DFT results

Crystal	Symmetry	System	Theory	Remark	Highest-frequency Γ mode without LO–TO splitting [1/cm]	lab value
Z phase (CrTaN)	-	-1.5% biaxial strain in the (001) plane	r²SCAN	without LO-TO splitting	634	-
Zn2Cd2SeTe3	R3m, #160	-	Stillinger-Weber (force field)	without LO-TO splitting	290	-
sodium platinum fluoride Na2PtF6	Fm-3m, #225	-	PET-MAD-S 1.6 (machine-learned potential)	without LO-TO splitting	611	-
Al2ZnSiP4	I-42m, #121	on the lattice of ZnGa2SiP4	GGA-PBEsol	without LO-TO splitting	478	-
Ba-Ag-Zn-Ga compound BaAgZn2Ga	Imm2, #44	at 4 GPa	r²SCAN	without LO-TO splitting	191	-
Ba-Mg-Ag compound BaMgAg	P-6m2, #187	-	r²SCAN	without LO-TO splitting	196	-
Sc-Zr-Ru-Fe compound ScZrRuFe	F-43m, #216	-0.75% biaxial strain in the (001) plane	HSE	without LO-TO splitting	282	-
SiTe2	I-42d, #122	+0.8% uniaxial strain along [001]	GGA-PBEsol	without LO-TO splitting	374	-
Zr-Nb compound ZrNb4	C2/m, #12	on the lattice of TiNb4	GGA-PBEsol	without LO-TO splitting	194	-
Nb-Re-Ni compound Nb10ReNi	I4/mmm, #139	-	r²SCAN	without LO-TO splitting	244	-
Mg-Ru compound Mg3Ru	P6_3/mmc, #194	-	GGA-PBEsol	without LO-TO splitting	371	-
HfInSeS	R3m	-	SevenNet-0 (machine-learned potential)	without LO-TO splitting	253	-
gallium carbide Ga4C3	R-3m, #166	on the lattice of Al4C3	GGA-PBEsol	without LO-TO splitting	783	-
Fe-Rh-Ni compound FeRhNi	I4mm, #107	-	GGA-PBEsol	without LO-TO splitting	282	-
cesium rubidium lithium iodide CsRbLi3I5	Cm, #8	-	PET-OMat-S+D3(BJ) (machine-learned potential)	without LO-TO splitting	324	-
strontium oxide SrO2	Pa-3, #205	-	HSE	without LO-TO splitting	941	SrO2 (I4/mmm): highest zone-centre phonon 865 cm⁻¹ (powder, Raman)
MgTa2Zr	P4mm	-	GGA-PBEsol	without LO-TO splitting	234	-
Ag-Y-Al-In compound Ag3Y6Al2In	Immm, #71	-	GGA-PBEsol	without LO-TO splitting	241	-
Ru-Co-Al compound Ru2CoAl3	Cmmm, #65	-	GGA-PBEsol	without LO-TO splitting	386	-
scandium gallium oxide Sc6Ga2O	Fm-3m, #225	-	GGA-PBEsol	without LO-TO splitting	474	-
platinum manganese telluride PtMnTe4	P2/m, #10	-	rVV10	not the ground state; without LO-TO splitting	207	-
Na4BaP2	R-3m	on the lattice of Na4RaP2	GGA-PBEsol	without LO-TO splitting	238	-
indium tin telluride In2SnTe	I-42d, #122	-	r²SCAN	without LO-TO splitting	195	-
Sn4ZnSeTe4	I4mm, #107	-	PET-OMat-S (machine-learned potential)	without LO-TO splitting	138	-
palladium platinum tin sulfide PdPtSn2S8	P-1, #2	-	rVV10	without LO-TO splitting	317	-
AuCu	Pm-3m	-	HSE	without LO-TO splitting	174	-
Al2In3P2Sb3	R3m, #160	-	N12	without LO-TO splitting	421	-
scandium zinc tin oxide Sc2ZnSnO6	R3, #146	-1% uniaxial strain along [0001]	r²SCAN	without LO-TO splitting	652	-
WC-type ZrTe	-	+0.8% biaxial strain in the (10-10) plane	HSE	without LO-TO splitting	209	-
Fe-Ni compound FeNi7	Fm-3m, #225	-	r²SCAN	without LO-TO splitting	308	-
tantalum silicide Ta2Si	I4/mcm, #140	+1.5% biaxial strain in the (001) plane	PET-OMAD-S (machine-learned potential)	without LO-TO splitting	425	-
potassium zinc antimonide KZn4Sb3	P4/mmm, #123	-	MACE-MPA-0 (machine-learned potential)	without LO-TO splitting	171	-